Computed values

According to r²SCAN, B3AlIn2N6 in No. 157 has a frequency of the lowest Γ-point optical mode (negative values denote imaginary frequencies) of -204.0 cm^-1, a ⟨ε_∞⟩ of 5.894 and a polarization-averaged long-wavelength refractive index of 2.428.
At the PET-OMat-S (machine-learned potential) level, HfZrPtAl in F-43m shows a longitudinal wave speed c_L in a polycrystal of 3.362 km s⁻¹, a speed of sound (shear waves, polycrystal) of 0.692 km s⁻¹ and a θ_D from elastic constants of 89.15 K.
According to MACE-MPA-0 (machine-learned potential), Ga5Al5C6As2 in No. 156 has an elastic stiffness coefficient c44 of 34.15 GPa.
At the DFT-LDA level, Pt5Ni3 in Cmm2 (+2% biaxial strain in the (100) plane) shows a magnetic moment per atom of 0.40 μB/atom.
At the r2SCAN+D3(BJ) level, MgIn3 in Pm-3m shows a computed bandgap energy of 0.00 eV.
According to rVV10, Sc2Ge2O5 in No. 164 has a m_e* of 0.67 m_0.
According to GGA-PBE, an atomically thin sheet of HfSSe (both in-plane lattice constants changed by +0.8%) has an IP of 5.93 eV.
According to rigid-ion Morse (force field), SrBaZr2O6 in No. 121 has a frequency of the lowest Γ-point optical mode (negative values denote imaginary frequencies) of 27.81 cm^-1.
According to GGA-PBEsol, CuGaW2O8 in No. 3 (-3.6% [001] uniaxial strain, lateral dimensions fixed) has an E(ε) − E(0) of 14.15 meV/atom and a uniaxial stress (+ tensile, − compressive) of -12.19 GPa.
At the GGA-PBEsol level, MnNi in No. 38 (+3% [010] uniaxial strain, lateral dimensions fixed) shows an avg. NN distance r_NN of 2.476 Å, a shortest Mn–neighbor distance in the first coordination shell of 2.476 Å and a d_max from Mn to its first coordination shell of 2.583 Å.
At the DFT-LDA level, Au2Ag3Zn3 in No. 99 (remark: doubtful) shows a mean density of states in a window of roughly ±0.2 eV centred on E_F of 0.260 states/eV per atom.
According to GGA-PBE, KCuVN2 in No. 115 (uniaxial [110] strain of +1%) has a mean density of states in a window of roughly ±0.2 eV centred on E_F of 0.344 states/eV per atom, a spin polarisation near the Fermi level of 66.76 % and a largest local spin magnetic moment μ_spin of 0.940 Bohr magnetons.
At the GGA-PBE level, YBiTeSe in No. 160 shows a cell volume per atom of 31.2 Å^3/atom.
At the revPBE level, ordered CdSe0.5S0.5 in No. 31 (+1.5% (001) biaxial strain) shows a cell volume per atom of 28.5 Å^3/atom.
According to GGA-PBE, GaInAsSb in No. 25 (uniaxial [010] strain of +1%) has a d_max from Ga to its first coordination shell of 2.689 Å and an average lateral strain of -0.245 %.
At the GFN1-xTB (tight binding) level, elemental silicon (1.5 GPa) shows a cell volume per atom of 21.6 Å^3/atom. In experiments on Si (Fd-3m) at ambient pressure, the volume is 20.02 Å³/atom (298 K, diffraction).